Simulation summary

MnCoPtNi in Pmmm by SevenNet-0 (machine-learned potential) → volume per atom 12.5 Å3/atom
CrMoB2 in I-4m2 by MACE-MPA-0 (machine-learned potential) (remark: without LO-TO splitting) → highest phonon wavenumber at q = 0 (without LO–TO splitting) 726 cm^-1
ordered ZnSn₀.₅Ge₀.₅O₃ in R3, (101̄0) plane strained biaxially by -1.5% by SevenNet-0 (machine-learned potential) → volume per atom 10.6 Å3/atom
ordered Sc₀.₅Ga₀.₅N in R3̄m, (101̄0) plane strained biaxially by -0.5% by GGA-PBE → strain along the (101̄0) plane normal 0.397 %
ReSSe, sheet by GGA-PBEsol → WF 4.26 eV
Ge₆SSe₃Te₂ in Cm by r²SCAN → computed minimum direct band gap 0.631 eV
MoTiS₄ in P3̄m1 by PBE+D3(BJ) → volume per atom 17.7 Å3/atom
InTe in P6₃/mmc, (0001) plane strained biaxially by -3.6% by LDA → computed minimum direct band gap 0.784 eV [measured: InTe (P63/mmc): band gap 1.8 eV (film, 2 layers, scanning tunnelling spectroscopy)]